Computed values

| formula | symmetry | functional | shear elastic modulus [GPa] | Young's modulus (Y) [GPa] | measured |
|---|---|---|---|---|---|
| BiTa6O10(AsO4)5 | P2 | r2SCAN+rVV10 | 68 | 162 | - |
| Ni2Pt3Si3 | Pbam | DFT-r2SCAN | 30 | 84 | - |
| CuCr2As2S4 | P3m1, trigonal | DFT-r2SCAN | 30 | 75 | - |
| Li6Ag4Cd2In7AsSe4S16 | I-4 | r2SCAN+rVV10 | 14 | 38 | - |
| Ti3Nb7B20 | Pmmm | DFT-r2SCAN | 237 | 557 | - |
| CuTe | P3m1 | r2SCAN+D4 | 10 | 29 | - |
| HgBe3Te4 | P63mc, hexagonal | DFT-r2SCAN | 31 | 77 | - |
| SiAsH | P3m1 | DFT-r2SCAN | 16 | 38 | - |
| Sc3Ti4ReN8 | Cm, monoclinic | DFT-r2SCAN | 172 | 423 | - |
| Mg8CdMo15O32 | Cm, monoclinic | r2SCAN+U | 45 | 124 | - |
| LaInS3 | Pnma, orthorhombic | DFT-r2SCAN | 27 | 71 | - |
| metaarsenic acid (HAsO3) | C2/c, monoclinic | r2SCAN+D4 | 41 | 105 | - |
| Sm5Pt2Pb | I4/mcm, tetragonal | DFT-r2SCAN | 20 | 54 | - |
| Zr2SiAsSe2 | P21/m | DFT-r2SCAN | 56 | 141 | - |
| Ta2Ni5Pd | P4/mmm, tetragonal | DFT-PBEsol | 103 | 271 | - |
| CdGeTeO6 | P312, trigonal | DFT-r2SCAN | 60 | 158 | - |
| VCr2C2H | P-3m1 | DFT-PBEsol | 194 | 476 | - |
| SrLaIrH6Te | P2/m, monoclinic | DFT-r2SCAN | 32 | 80 | - |
| karrooite (magnesium dititanate) | - | DFT-PBEsol | 74 | 195 | Young's modulus = 241 GPa (polycrystal) |
| Ag3PbZn4In(AsO4)6 | C2 | DFT-r2SCAN | 36 | 96 | - |
| La3Sb2Te3 | P63/mcm, hexagonal | DFT-PBEsol | 20 | 53 | - |
| WIr6 | P63/m, hexagonal | DFT-r2SCAN | 158 | 414 | - |
| NaLiTlMgSbSe4 | R3m, rhombohedral | r2SCAN+rVV10 | 21 | 54 | - |
| Cs2Mg25H52 | P1, triclinic | r2SCAN+rVV10 | 23 | 58 | - |
| zinc pyrovanadate (Zn2V2O7) | P21/c, monoclinic | DFT-r2SCAN | 47 | 122 | - |
| La2GaSe | Cmcm, orthorhombic | DFT-PBEsol | 31 | 79 | - |
| KPtSn | Pnma, orthorhombic | DFT-r2SCAN | 19 | 52 | - |
| Zn2InGa2As3Te2 | C2, monoclinic | r2SCAN+rVV10 | 33 | 83 | - |
| aluminium sulfide (Al2S3) | C2/m, monoclinic | DFT-r2SCAN | 46 | 116 | - |
| Al2TaSe4 | P-3m1, trigonal | r2SCAN+rVV10 | 16 | 40 | - |
| WCoRu2 | Cmcm | DFT-r2SCAN | 165 | 417 | - |
| UCo3Be2 | P6/mmm | DFT-r2SCAN | 96 | 236 | - |